{"compound": "Tl3SbTe3", "space_group": "R3m", "system": "+4.5% shear strain between [1-100] and [0001]", "method": "PW91", "electron effective mass m* [m0]": 0.20}
{"compound": "cubic perovskite BaMoO3", "space_group": "Pm-3m", "method": "DFT (LDA)", "bulk modulus B0 [GPa]": 217}
{"compound": "Rh", "method": "DFT-r2SCAN", "theoretical density [g/cc]": 12.41, "⟨dNN⟩ [Å]": 2.690, "unit cell dimension a [Å]": 3.804, "average distance from the Rh site to its 12 nearest neighbors [Å]": 2.690, "observed": "density 12.4 g/cm³ (cubic), a = 3.796 Å (fcc, 293 K)"}
{"compound": "GeN8Si3Sn2", "space_group": "Pm", "system": "-3% biaxial strain in the (010) plane, other dimensions held", "method": "DFT-PBE", "electron effective mass m* [m0]": 0.34}
{"compound": "O4SiSn", "space_group": "P2", "system": "-4.5% uniaxial strain along [010], other dimensions held", "method": "LAK", "electron effective mass m* [m0]": 0.45}
{"compound": "rhombohedral MoS2", "system": "at 2 GPa", "method": "PET-OMat-S+D3(BJ) (machine-learned potential)", "remark": "without LO-TO splitting", "highest phonon wavenumber at q = 0 (without LO–TO splitting) [cm^-1]": 454, "observed": "MoS2 (P63/mmc) at ambient pressure: highest zone-centre phonon 470 cm⁻¹ (300 K, infrared reflectivity)"}
{"compound": "CuF8Ir", "space_group": "Imm2", "system": "-2.25% uniaxial strain along [100]", "method": "DFT-PBEsol", "maximum atom-resolved spin moment [μ_B]": 1.223, "E_strain [meV per atom]": 2.666, "uniaxial tensile stress (negative in compression) [GPa]": -2.481}
{"compound": "HfLaLiO6Ti", "space_group": "F-43m", "method": "DFT-PBEsol", "remark": "doubtful", "hole effective mass (harmonic mean over directions) [m0]": 1.411}
{"compound": "α-Ga2O3", "space_group": "R-3c", "system": "-1.2% biaxial strain in the (0001) plane", "method": "DFT-PBEsol", "remark": "without LO-TO splitting", "highest phonon wavenumber at q = 0 (without LO–TO splitting) [cm^-1]": 688, "observed": "Ga2O3 (corundum, R-3c): highest zone-centre phonon 686.7 cm⁻¹ (film, Raman scattering)"}
{"compound": "Pb3Hf2SnO9", "space_group": "Pm", "method": "DFT-r2SCAN", "hole effective mass (harmonic mean over directions) [m0]": 0.770}
{"compound": "CSnTiV", "space_group": "P3m1", "method": "DFT-PBEsol", "theoretical band-gap energy [eV]": 0.00}
{"compound": "L10 AgAu", "system": "+0.5% biaxial strain in the (100) plane", "method": "SevenNet-l3i5 (machine-learned potential)", "minimum optical phonon frequency ω_min at the Γ point (imaginary modes negative) [cm^-1]": 89.96}
{"compound": "AlCu", "space_group": "P-6m2", "system": "+1% uniaxial strain along [1-100]", "method": "EAM (force field)", "E_strain [meV per atom]": 0.503, "uniaxial tensile stress (negative in compression) [GPa]": 1.213}
{"compound": "Li2BiNbO6", "space_group": "Fm-3m", "system": "on the lattice of Li2TaNbO6", "method": "DFT-PBEsol", "remark": "doubtful", "hole effective mass (harmonic mean over directions) [m0]": 1.473}
{"compound": "GeMgNP", "space_group": "P3m1", "system": "+2% uniaxial strain along [11-20], other dimensions held", "method": "HSE06@PBE", "theoretical band-gap energy [eV]": 1.98}
{"compound": "CSi5Sn2", "space_group": "Cmm2", "system": "at 4 GPa", "method": "PET-OMat-S (machine-learned potential)", "atomic volume [Å^3/atom]": 19.8}